Computed values

Crystal	Symmetry	System	Method	Remark	Result	lab value
C3GeSi3Sn	#8	-	PBEsol	-	incompressibility 150 GPa	-
barium iridium phosphide (BaIr2P2)	#139	(1 0 1) slab, 7.5 Å thick layer	PET-OMAD-S (machine-learned potential)	-	surface energy γ 1.02 J/m^2	-
GeSi5W3	#42	Ga(Si) center (next to 3 Ge, 2 Si and 5 W), sublattice concentration 1/15	PW91	-	near-Fermi-level density of states (DOS, window half-width ≈ 0.4 eV) 0.189 states/eV per atom	-
LaLuO3 (lanthanum lutetium oxide)	#11	(1 0 0) slab, 11.9 Å thick layer	PBEsol	-	CBM depth below vacuum 1.97 eV	-
ordered Ta0.5Nb0.5MoAs4	#1	-	PET-OMAD-S (machine-learned potential)	-	incompressibility 136 GPa	-
4H-zinc sulfide	-	-	r2SCAN	-	computed width of the largest electronic gap close to EF 2.741 eV; computed HOMO-LUMO gap 2.741 eV	band gap = 3.85 eV (4H)
indium gallium arsenide (In2GaAs3)	#156	(11-20) slab, 8.4 Å thick layer	HSE06	-	valence band maximum below the vacuum level 5.34 eV	-
(1 1 1) cubic barium chloride surface	#225	8.4 Å thick layer	PET-MAD-S 1.6 (machine-learned potential)	-	surface energy γ 0.23 J/m^2	-
Ni-Cu compound Ni2Cu3	#166	-	MEAM (force field)	-	mean atomic volume 11.4 Å^3/atom	-
PbIBr (lead bromide iodide)	-	free-standing 2D crystal	PBEsol	doubtful: it includes the strain energy of another functional's geometry	mixing energy relative to isostructural PbI2 and PbBr2 sheets 3.041 meV atom⁻¹	-
orthorhombic tin monosulfide	#62	-	rev-vdW-DF2	-	computed width of the largest electronic gap close to EF 0.805 eV; computed HOMO-LUMO gap 0.805 eV	band gap = 1.07 eV (orthorhombic, ceramic)
ordered Sn0.5Ge0.5	#51	-	rVV10	-	mean atomic volume 30.7 Å^3/atom	-
manganese bismuth telluride (MnBi2Te4)	#166	-	rev-vdW-DF2	-	mean atomic volume 31.5 Å^3/atom	volume = 31.69 Å³/atom (diffraction)
ordered MnZr0.5Ti0.5O3	#146	Va(Zr) (q = 0) center, supercell size: 40 atoms	PBEsol	-	computed width of the largest electronic gap close to EF 0.403 eV; computed HOMO-LUMO gap 0.000 eV	-
vanadium rhenium boride (VReB4)	#187	-	PBEsol	-	near-Fermi-level density of states (DOS, window half-width ≈ 0.2 eV) 0.281 states/eV per atom; isotropic shear modulus μ (Hill approximation) 222.0 GPa; Hill-averaged Young's modulus 534.5 GPa; second-order elastic constant C11 516.3 GPa; second-order elastic constant C12 226.9 GPa; second-order elastic constant C13 93.26 GPa	-
MgTiO3 (magnesium titanate)	#99	-	PBEsol	-	static dielectric constant 14.7	MgTiO3 (R-3): static permittivity = 17